Computed values

Tersoff (force field) gives SiGe in P3m1 a V/N of 21.3 Å3/atom.
PBEsol predicts that ZrAl₂SrO₆ in P4/mmm has a V/N of 9.9 Å3/atom.
rev-vdW-DF2 predicts that NbSTe in P-3m1 has a V/N of 23.4 Å3/atom.
r2SCAN predicts that Pb2FeTaO6 in Fm-3m (spins ferromagnetic) has a V/N of 12.8 Å3/atom.
PET-OMat-S (machine-learned potential) gives Co₂Mn in P-3m1 a V/N of 10.2 Å3/atom.
PBEsol gives Hg4Zn4S5Se3 in Cm a V/N of 23.4 Å3/atom.
r2SCAN gives Nb in Im-3m a V/N of 18.0 Å3/atom. When it is measured, the volume is 17.98 Å³/atom (diffraction).
PBE gives Fe₂CaS₄ in I4₁/amd (pressure: 3 GPa) a V/N of 17.4 Å3/atom.
PBE gives TiMgO₃ in R3m a V/N of 12.1 Å3/atom. Measurements on TiMgO3 (R-3) find a volume of 10.26 Å³/atom (diffraction).
EAM (force field) gives B2 WMo in Pm-3m (+0.75% biaxial strain in the (001) plane) a V/N of 16.0 Å3/atom.
PBEsol gives ZnHgSe₂ in P3m1 (ordered, space group P3m1, 12% unlike pairs) a V/N of 25.6 Å3/atom.
Stillinger-Weber (force field) gives hawleyite (CdS) (pressure: 1 GPa) a V/N of 24.4 Å3/atom. As measured, CdS (F-43m) at ambient pressure has a volume of 24.81 Å³/atom (diffraction).
r2SCAN predicts that beta-Ag₂Te in P2₁/c (+0.8% biaxial strain parallel to (010)) has a V/N of 23.2 Å3/atom. In the lab, unstrained Ag2Te (P21/c) shows a volume of 22.58 Å³/atom (295 K, diffraction).
PBE+D3(BJ) predicts that InB₃N₃Sb in Pmm2 has a V/N of 19.5 Å3/atom.
PBEsol predicts that SnSi₂O₆ in C2 has a V/N of 14.2 Å3/atom.
PBEsol gives SnSi₆C₇ in R3m (-2% biaxial strain parallel to (0001)) a V/N of 10.7 Å3/atom.